Calculated properties

MACE-MPA-0 (machine-learned potential) predicts that Ti3Ta2Pt4Cu (P4mm) has a lowest optical phonon at the zone centre (negative if imaginary) of 40.06 cm⁻¹. revTPSS predicts that MnSbO3 (R3m) (-3% biaxial strain in the (0001) plane) has a largest spin moment on one atom of 3.633 μB. EAM (force field) gives Ta (Fm-3m) a volume of 17.7 Å³ per atom. Measurements on Ta (P-421m) find a volume of 18.41 Å³/atom (diffraction). PBEsol gives Ge2Si3 (C2/m) (remark: doubtful) a mean electron mass of 0.25 electron masses. PBE gives Pt2ZnAg (P4/mmm) an elastic constant C33 of 215.2 GPa and an elastic constant C44 of 89.54 GPa. LDA predicts that MgCuO2 (P4mm) has a volume of 12.2 Å³ per atom. r²SCAN gives Zr4Co7Ge6 (Im-3m) a volume of 14.1 Å³ per atom. r²SCAN predicts that MgCdGa2Al2O8 (Imm2) has a hole mass (harmonic mean over directions) of 2.430 m_e.